Simulation summary

## TaMoS$_2$Se$_2$ (#187), uniaxial strain ε = +3% along [1$\bar{1}$00]
PBE+D3(BJ) results
calculated band gap: 0.00 eV

## Bi$_2$SeTe$_2$ (#166)
RPBE+D3 results
remark: doubtful: it includes the strain energy of another functional's geometry
formation energy: -0.31 eV per atom
observed: formation enthalpy = -112 kJ/mol

## WRe$_3$ intermetallic (#123)
GGA-PBEsol results
volume: 14.9 Å³ per atom

## Ru5Pt3Ni2 (P2/m)
MACE-MPA-0 (machine-learned potential) results
formation energy: 0.12 eV per atom

## Pd$_3$NiGe$_2$Si$_2$ (#6), biaxial ε$_∥$ = -1%, (001) plane
GGA-PBEsol results
longest distance from Pd to its first shell of neighbours: 2.884 Å
strain normal to the (001) plane: 1.119 %

## calcium zinc oxide (Ca$_5$ZnO$_6$) (#187), biaxial ε$_∥$ = -1.5%, (0001) plane
GGA-PBE results
calculated smallest direct gap: 2.477 eV

## B$_2$AlP$_2$As (#156)
PBE0@PBE results
calculated band gap: 1.92 eV

## WMoS$_3$Se (#160), biaxial ε$_∥$ = +3%, (0001) plane
rev-vdW-DF2 results
energy relative to the unstrained cell: 25.31 meV/atom
mean in-plane stress, positive in tension: 7.133 GPa

## Sr$_2$TlAsI$_2$ (#187), +2.25% biaxial (0001) strain at constant perpendicular cell length
HSE results
calculated band gap: 0.85 eV

## PbZnSSe (#160)
PET-MAD-S 1.6 (machine-learned potential) results
elastic constant C11: 64.29 GPa
elastic constant C12: 31.17 GPa
elastic constant C13: 25.62 GPa
elastic constant C33: 66.71 GPa
elastic constant C44: -10.64 GPa

## BP (P-6m2), -1% biaxial strain in the (0001) plane
HSE06@PBE results
calculated smallest direct gap: 1.197 eV
observed: BP (F-43m): smallest direct gap = 4.25 eV (film, photo- and electroreflectance)

## W$_2$SiC (#123)
GGA-PBE results
lowest optical phonon at the zone centre (negative if imaginary): -145.6 cm⁻¹

## titanium tungsten oxide (TiWO$_5$) (#51)
GGA-PBE results
volume: 12.1 Å³ per atom

## cadmium zinc telluride (CdZn$_5$Te$_6$) (#156)
r²SCAN results
elastic constant C33: 97.38 GPa
elastic constant C44: 18.04 GPa

## Bi4AsO4Br (C2/m)
PBE+D3(BJ) results
formation energy: -0.83 eV per atom

## lanthanum titanium aluminum carbide (La$_3$Ti$_3$Al$_2$C$_2$) (#99)
r2SCAN+D3(BJ) results
volume: 19.8 Å³ per atom

## AuIn (Pm-3m)
PET-OMAD-S (machine-learned potential) results
energy relative to the Cm structure: 12.28 meV/atom

## cobalt nickel silicide (CoNi$_3$Si$_8$) (#47), external pressure of 10 GPa
GFN1-xTB (tight binding) results
volume: 13.5 Å³ per atom

## hafnium titanium oxide (Hf$_3$TiO$_8$) (#10), biaxial ε$_∥$ = +1%, (100) plane
SCAN results
calculated band gap: 2.73 eV

## CsCl-type HfCo
GGA-PBE results
remark: not the ground state
mean Fermi velocity: 4.925 10⁵ m/s

## lead scandium bismuth oxide (Pb$_2$ScBiO$_6$) (#123)
PW91 results
remark: doubtful: it includes the strain energy of another functional's geometry
formation energy: -1.54 eV per atom

## gallium selenide, atomically thin sheet
r²SCAN results
ionization potential: 6.05 eV

## sodium hexachlorostannate (#128)
GGA-PBE results
volume: 29.2 Å³ per atom

## indium aluminum oxide (InAlO$_3$) (#221)
GGA-PBEsol results
volume: 10.0 Å³ per atom